DFT results

We ran r2SCAN meta-GGA on KZnBi intermetallic (space group P6₃/mmc, hexagonal) and found that its bulk modulus is 24 GPa.
We ran r2SCAN meta-GGA on radium scandium niobium oxide (Ra₂ScNbO₆) (space group Pma2, orthorhombic) and found that its net magnetic moment is 0.00 μB per atom.
When strontium bismuth tin iodide (Sr₂Bi₂Sn₃I₁₀) (space group R3m, rhombohedral) is calculated with r²SCAN+rVV10, the formation energy is -0.94 eV per atom.
We ran r2SCAN meta-GGA on CaLa2Au4Sn3 (space group P3m1) and found that its density is 9.44 g/cm³, its energy above competing phases is 53 meV/atom, its cohesive energy is 4.13 eV/atom and its states at Fermi level is 0.28 per eV per atom.
When LaHBr₂ (space group P6₃/mmc, hexagonal) is calculated with optB86b-vdW, the volume is 25.2 Å³ per atom.
When dicesium tin hexaiodide double perovskite is calculated with HSE06 hybrid DFT, the theoretical least direct gap is 0.77 eV.
We ran DFT (PBEsol) on scandium vanadium germanide (ScVGe) (space group P4/nmm, tetragonal) (remark: the magnetic order is undecided) and found that its largest atomic moment is 0.11 μB, its magnetisation is 0.07 T, its size of the spin polarisation at Fermi level is 3 % and its lead of parallel spins over the best other order is 1 meV per magnetic atom.
When high-temperature monoclinic bismuth orthophosphate is calculated with r2SCAN meta-GGA, the energy to give off O2 is 6.18 eV per molecule and the mass that the first step gives off as O2 is 3.9 %.
When Zr3V2ZnSb3 (space group P63/mcm) is calculated with DFT (PBE), the net magnetic moment is 0.00 μB per atom.
When SrMgSn (space group Pnma) is calculated with r2SCAN meta-GGA, the volume is 29.6 Å³ per atom. As measured, it has a volume of 29.35 Å³/atom (diffraction).
We ran r2SCAN meta-GGA on radium gold antimonide (Ra₂AuSb) (space group Fm3̄m, cubic) and found that its density is 8.39 g/cm³, its energy above competing phases is 6 meV/atom and its cohesive energy is 3.23 eV/atom.
We ran r2SCAN meta-GGA on Lu₂Ni₂Sn intermetallic (space group P4/mbm, tetragonal) and found that its net magnetic moment is 0.00 μB per atom.
When KCuF4 (space group C2/m) is calculated with HSE06 hybrid DFT, the theoretical least direct gap is 4.27 eV.
When BaLiAsP₆ (space group P2₁/m, monoclinic) (gap: HSE06, wavelength: 589, thickness: 500) is calculated with r2SCAN meta-GGA, the theoretical Kane energy of the transition across the least direct gap is 0.00 eV.
We ran HSE06 hybrid DFT on Sr2TiMoO6 (space group Fm-3m) and found that its formation energy is -2.84 eV per atom.
We ran r²SCAN+rVV10 on bismuth gold telluride (BiAuTe₂) (space group P6₃/mmc, hexagonal) and found that its volume is 38.3 Å³ per atom.
When chromium thorium nitride (CrTh₂N₃) (space group Immm, orthorhombic) is calculated with r2SCAN meta-GGA, the net magnetic moment is 0.00 μB per atom.
When LiBr·H₂O (space group Pmma, orthorhombic) is calculated with DFT (PBE), the net magnetic moment is 0.00 μB per atom.
We ran r2SCAN meta-GGA on manganese nickel platinum arsenide (Mn₃Ni₂PtAs₃) (space group I4̄m2, tetragonal) and found that its net magnetic moment is 1.35 μB per atom.
When copper zinc oxide (Cu₂ZnO₃) (space group I4̄m2, tetragonal) is calculated with r2SCAN meta-GGA, the density is 5.98 g/cm³ and the cohesive energy is 3.98 eV/atom.
When calcium niobium nitride (CaNb₂N₂) (space group P3̄m1, trigonal) is calculated with r2SCAN meta-GGA, the net magnetic moment is 0.00 μB per atom.
When manganese titanium oxide (Mn₂TiO₆) (space group Pm, monoclinic) is calculated with r²SCAN+rVV10, the volume is 9.9 Å³ per atom.
We ran r2SCAN meta-GGA on potassium metaplumbate (space group Pnma, orthorhombic) and found that its net magnetic moment is 0.00 μB per atom.
We ran DFT (PBE) on nickelous oxide (space group P4₂/mmc, tetragonal) and found that its volume is 10.0 Å³ per atom. Measurements on NiO (Fm-3m) find a volume of 9.12 Å³/atom (diffraction).
When dicesium hexachloroiridate (space group I4/mmm, tetragonal) is calculated with r²SCAN+rVV10, the formation energy is -1.55 eV per atom.
When wurtz-stannite HgCu₂SiSe₄ is calculated with r2SCAN meta-GGA, the theoretical band gap is 0.30 eV.
When UNbO4Cl2 (space group P-1) is calculated with r²SCAN+rVV10, the largest atomic moment is 0.86 μB, the magnetisation is 0.00 T and the lead of parallel spins over the best other order is -4 meV per magnetic atom.
We ran r2SCAN meta-GGA on cadmium selenite (space group Pnma, orthorhombic) and found that its shear modulus is 32 GPa and its Young's modulus is 86 GPa.
We ran r2SCAN meta-GGA on NaRh4As3 (space group P4/mmm) and found that its density is 8.19 g/cm³, its energy above competing phases is 3 meV/atom, its cohesive energy is 4.51 eV/atom and its states at Fermi level is 0.24 per eV per atom.
We ran r2SCAN meta-GGA on CdBaAsF (space group P4/nmm, tetragonal) and found that its bulk modulus is 49 GPa.
We ran HSE06 hybrid DFT on CuSi₂N₃ (space group Cmc2₁, orthorhombic) and found that its theoretical least direct gap is 3.76 eV.
We ran r2SCAN meta-GGA on La₂MgAl intermetallic (space group Fm3̄m, cubic) and found that its formation energy is -0.27 eV per atom.